Computed values

InAl3N4 (space group P3m1), at 5 GPa; GW (G0W0@PBE); theoretical direct band gap: 2.676 eV
CrTaTe4 (space group P2/m), spins alternating (100) planes; rev-vdW-DF2; magnetic moment: 0.0 μ_B/atom
ScTi3N4 (space group Pm-3m); PET-OMAD-S (machine-learned potential); compression modulus: 244 GPa
ZrNbPt2 (space group Amm2); DFT (LDA); DOS within ~0.2 eV of E_F: 0.584 states/eV per atom; Fermi velocity averaged over the Fermi surface: 3.721 10⁵ m/s
CsCl-type IrGa (space group Pm-3m); LAK; volume: 14 Å³ per atom; vs experimental value: volume = 13.55 Å³/atom (diffraction)
LiLaW2O8 (lithium lanthanum tungstate) (space group I-4); RPBE; theoretical band-gap energy: 4.1 eV
Ti3Ta2Nb3C4 (space group P3m1), +3.6% (0001) biaxial strain; DFT (PBEsol); DOS within ~0.4 eV of E_F: 0.771 states/eV per atom; strain-induced change in total energy: 48.38 meV per atom; average in-plane stress (tensile positive): 14.88 GPa
As4Se4BrClI2, nanosheet, uniaxially strained by +2.25% along a shortest lattice vector; DFT (PBE); directionally averaged hole effective mass (harmonic mean): 1.184 m₀